Calculated properties

GdCoPbSi$_{2}$ (Aem2)
functional: DFT-HSE06
calculated band gap: 0.00 eV

C$_{9}$H$_{5}$N (P$\bar{1}$), ε$_{biax}$ = +0.75% in the (001) plane
functional: non-SCC DFTB+LJ (tight binding)
calculated band gap: 3.95 eV

C$_{10}$H$_{12}$N$_{4}$O$_{5}$Te (P1)
functional: HSE06+D3
calculated band gap: 3.79 eV

BeCu$_{2}$GeS$_{4}$ (I$\bar{4}$)
functional: DFT-r2SCAN
calculated band gap: 1.30 eV

RaAs$_{2}$O$_{6}$ (P$\bar{3}$1m), uniaxial strain ε = +1.6% along [1$\bar{1}$00]
functional: B1WC
calculated band gap: 4.87 eV

titanite-type CaGe2O5 (C2/c), at 16 GPa
functional: Hartree-Fock
calculated band gap: 14.94 eV

ZnCdHg$_{3}$S$_{2}$Te$_{3}$ (Pm)
functional: r2SCANh
calculated band gap: 0.21 eV

C$_{4}$H$_{20}$B$_{4}$Cl$_{2}$N$_{2}$O$_{6}$ (P$\bar{1}$), at p = 1 GPa
functional: HSEsol
calculated band gap: 5.27 eV

TaGe (Fm$\bar{3}$m)
functional: WC
calculated band gap: 0.00 eV

Cu$_{2}$Cr$_{3}$NbS$_{8}$ (R$\bar{3}$m)
functional: PBEsol+DMFT
calculated band gap: 0.00 eV

C$_{10}$H$_{22}$ (P$\bar{1}$)
functional: HISS
calculated band gap: 8.85 eV

ZrPt2Ni (I4/mmm)
functional: DFT-PBEsol
calculated band gap: 0.00 eV

Sr2MnWO6 (P21/c), biaxially strained by +0.8% in the (100) plane
functional: DFT-HSE06
remark: not the ground state
calculated band gap: 2.63 eV

YInTi$_{2}$O$_{7}$ (Imma)
functional: DFT-HSE06
calculated band gap: 2.99 eV

Nb
functional: sX-LDA
calculated band gap: 0.00 eV
measured: band gap = 0 eV (a metal, no gap)

La$_{2}$Y$_{3}$LuO$_{9}$ (P3m1), ε$_{biax}$ = -1.6% in the (10$\bar{1}$0) plane
functional: DFT-HSE06
calculated band gap: 5.47 eV

Cu$_{4}$ZnHgSn$_{2}$Se$_{6}$Te$_{2}$ (Cm), uniaxial strain ε = -3% along [010]
functional: HSE03
calculated band gap: 0.19 eV

PtN2 (Pa-3), +1.6% biaxial strain in the (001) plane, other dimensions held
functional: HISS
calculated band gap: 2.99 eV

urea (CH$_{4}$N$_{2}$O) (P$\bar{4}$2$_{1}$m)
functional: MGGAC
calculated band gap: 6.16 eV
measured: optical gap = 6.18 eV (optical data)

BaAl$_{2}$TiO$_{6}$ (I$\bar{4}$2m)
functional: LAK
calculated band gap: 1.88 eV

NaNbO$_{3}$ (P4mm)
functional: DFT-r2SCAN
calculated band gap: 2.16 eV
measured: NaNbO3 (Pbcm): optical gap = 3.5 eV (at an unstated temperature, by electron energy-loss spectroscopy, on a polycrystal)

Pd$_{2}$B (Pnnm), at p = 4 GPa
functional: BLYP
calculated band gap: 0.00 eV

CsCr$_{5}$Se$_{8}$ (C2/m)
functional: DFT-HSE06
calculated band gap: 0.88 eV

FeCoSn (P63/mmc)
functional: PBEsol+SOC
calculated band gap: 0.00 eV

GaIn$_{5}$As$_{3}$Sb$_{3}$ (Pmm2), fixed GaIn$_{5}$P$_{3}$Sb$_{3}$ cell
functional: DFT-HSE06
calculated band gap: 0.46 eV

wurtzite GaP (P63mc), +4.5% shear strain between [1-100] and [0001]
functional: EV93
calculated band gap: 1.70 eV
measured: GaP (P63mc): band gap = 2.19 eV (nanostructure, film, 10 K, photoluminescence excitation)

C$_{20}$H$_{14}$N$_{4}$ (P$\bar{1}$), at p = 1.5 GPa
functional: CAM-B3LYP
calculated band gap: 5.22 eV

BP (P6$_{3}$/mmc), ε$_{biax}$ = -1.5% in the (0001) plane
functional: rev-vdW-DF2
calculated band gap: 0.55 eV
measured: unstrained BP (adamantine, F-43m): band gap = 2.0 eV (300 K)

CSe (Pnma), at 0.5 GPa
functional: rev-vdW-DF2
calculated band gap: 1.66 eV

MgSiN$_{2}$ (Cm)
functional: GW (G₀W₀@HSE06)
calculated band gap: 4.38 eV
measured: MgSiN2 (Pna21): band gap = 5.6 eV (X-ray emission and absorption)

TiAs$_{2}$O$_{6}$F$_{2}$ (P$\bar{3}$m1)
functional: r2SCAN+D3(BJ)
calculated band gap: 2.91 eV

Fr$_{4}$HgP$_{2}$ (R$\bar{3}$m)
functional: DFT-PBEsol
calculated band gap: 0.32 eV